DFT results

* YAl₃C₃ (P6₃/mmc): r2SCAN formation energy per atom -0.50 eV/atom
* SnZn₄S₅ (Imm2): HSE06 formation energy per atom -0.76 eV/atom
* NbZr5C6 (P-3m1): SG4 formation energy per atom -0.88 eV/atom
* MgIn₂ZrN₄ (I4̄2m): LDA formation energy per atom -0.83 eV/atom
* Y₃BiO₄Se₂ (Amm2): MACE-MPA-0 (machine-learned potential) formation energy per atom -2.62 eV/atom
* Na₂AsInTe₄ (P2/m): r2SCAN formation energy per atom -0.55 eV/atom
* Ni₅Al₂ (R3̄m): RPA@PBEsol (remark: doubtful: it includes the strain energy of another functional's geometry) formation energy per atom -0.34 eV/atom
* Ba3As2 (P-3m1): PBEsol formation energy per atom -1.08 eV/atom
* TiV₃C₄ (Pm3̄m): r2SCAN formation energy per atom -0.69 eV/atom
* RbK₄CuSb₂ (R3̄m): PBEsol formation energy per atom -0.35 eV/atom
* RbAgS (P63/mmc): PET-OMat-S+D3(BJ) (machine-learned potential) formation energy per atom -0.70 eV/atom
* CrPt₂ (Immm): PET-OMat-S (machine-learned potential) (remark: not the ground state) formation energy per atom -0.22 eV/atom
* YCd2SbO6 (R3): HSE06 formation energy per atom -1.92 eV/atom
* AuAg₅ (P4/mmm): PET-OMAD-S (machine-learned potential) formation energy per atom -0.02 eV/atom
* Bi₃SbSi₂O₁₀ (P1): MACE-MPA-0+D3(BJ) (machine-learned potential) formation energy per atom -2.09 eV/atom
* SrCuAgPbSSe₃ (P1): LDA (remark: doubtful: it includes the strain energy of another functional's geometry) formation energy per atom -0.57 eV/atom
* Cu2CdSnSSe3 (Cm): AM05 (remark: doubtful: it includes the strain energy of another functional's geometry) formation energy per atom -0.35 eV/atom
* Na4AuIBrCl (P2/m): optB88-vdW formation energy per atom -1.41 eV/atom
* InPtPd₂ (P4/mmm): optB88-vdW formation energy per atom -0.39 eV/atom
* ordered Na₀.₅Li₀.₅HgI₃ (Cm): PET-MAD-S 1.6 (machine-learned potential) formation energy per atom -0.92 eV/atom
* CsKPdC₂ (P3m1): MS2 formation energy per atom 0.11 eV/atom
* In₆N₂P₂SbAs (P1): HSE06 formation energy per atom -0.04 eV/atom
* Al4Sb3As (P21): PBEsol formation energy per atom -0.09 eV/atom
* CaAg (Cmcm): HSE06 formation energy per atom -0.29 eV/atom [measured: formation enthalpy -56 kJ/mol (alpha-TlI type, solution calorimetry)]
* Li₃AgSr₄As₄ (I4̄2m): PBEsol formation energy per atom -0.97 eV/atom
* Ti₄CuGaN₂ (P6̄m2): LDA formation energy per atom -1.31 eV/atom
* BaTa2S6 (P-31m): HSE06 formation energy per atom -1.35 eV/atom
* AgGaSnSe₄ (I4̄): r2SCAN formation energy per atom -0.49 eV/atom
* CaMg₂Ga₂ (I4/mmm): LDA formation energy per atom -0.35 eV/atom
* Tl3IBr2 (Immm): SevenNet-l3i5 (machine-learned potential) formation energy per atom -0.89 eV/atom
* NiCo5 (P2/m): HSE06 formation energy per atom -0.20 eV/atom
* ordered Cd₀.₄Zn₀.₆Se (I4̄m2): PBEsol formation energy per atom -0.62 eV/atom